Calculated properties

1. NaLiTiF6 [P-31c]: r2SCAN net magnetic moment 0.0 μB per atom
2. orthorhombic SrZrSe3 (strontium zirconium selenide) [Pnma, no. 62]: HSE06 calculated band gap 0.8 eV
3. tetragonal YTi2Ga4 [I4/mmm, no. 139]: PBEsol mean surface energy of the equilibrium shape 1.61 J/m², share of the equilibrium shape on its main form of face 20.2 %, flatness of the equilibrium shape 1.13, elongation of the equilibrium shape 1, sphericity of the equilibrium shape 0.97, formation energy of a 5 nm particle -0.381 eV per atom
4. IrGa2 [Fm-3m]: r2SCAN volume 17 Å³ per atom [experiment: IrGa2 (Cmcm): volume = 15.32 Å³/atom (diffraction)]